Calculated properties

[PBEsol+DMFT at 600 K with a fixed double counting, paramagnetic] Zn₆Co₁₁Lu₂ (No. 166), double counting: fixed, kelvin: 600: charge gap of the paramagnetic DMFT solution = 0.0 eV, DMFT mass enhancement 1/Z = 2.0, γ_DMFT per f.u. = 206.6 mJ/(mol K²), max. long-lived local moment mz (DMFT, PM phase) = 0.7 Bohr magnetons, largest unscreened (instantaneous) local moment along one axis within DMFT = 1.54 Bohr magnetons
[r2SCAN+D4] Al(OH)₃ (alumina trihydrate) (No. 9): net spin moment = 0.00 μB per atom
[DFT (r2SCAN)] RhBaSbF (No. 129): volumetric mass density = 6.88 g cm⁻³, energy above the convex hull of competing phases = -23 meV/atom, energy of cohesion = 4.81 eV/atom, DOS(EF) = 0.35 per eV per atom
[r2SCAN+U] MnMg₃O₄ (No. 139): formation enthalpy = -2.75 eV/atom
[a learned potential, in random cells that it relaxed and DFT didn't] AlIr₂Mn₂ (No. 139), pair: Al Mn: E_ord (MLIP energies, cells relaxed with the MLIP and not DFT) = 42 meV/atom
[r2SCAN+rVV10] Sr(OH)F (strontium hydroxide fluoride) (No. 186): volumetric mass density = 3.96 g cm⁻³, energy above the convex hull of competing phases = 62 meV/atom, energy of cohesion = 4.81 eV/atom
[DFT (r2SCAN)] Sn₂PdEu (No. 63): bulk elastic modulus = 61 GPa
[r2SCAN+U] Cr₃K₂F₉ (No. 8): volumetric mass density = 3.37 g cm⁻³
[DFT (r2SCAN)] CrMnK₃O₈ (No. 160): formation enthalpy = -1.88 eV/atom
[DFT (r2SCAN)] Pt₂LaO₄ (No. 88), species: O2: −ΔE_rxn for O₂ uptake = 1.47 eV per molecule, gravimetric O₂ uptake in the first step = 4.5 %
[DFT (r2SCAN)] Hf₂Sc₂O₇ (No. 9): computed direct band gap = 4.80 eV
[r2SCAN+rVV10] Cs2K4BiP (P4/mmm): average volume per atom = 36.7 Å³ per atom
[r2SCANh] BaHfB₂O₆ (No. 148): average volume per atom = 13.0 Å³ per atom; vs measured: BaHfB2O6 (R3c): volume 13.00 Å³/atom (295 K, diffraction)
[hybrid DFT (HSE06)] CaSrAs (No. 139): computed direct band gap = 0.65 eV
[DFT (r2SCAN)] AuTlS₂ (No. 127): volumetric mass density = 7.67 g cm⁻³, energy above the convex hull of competing phases = 15 meV/atom, energy of cohesion = 3.08 eV/atom
[DFT (PBE)] Li2BeGeO4 (Pc): formation enthalpy = -2.18 eV/atom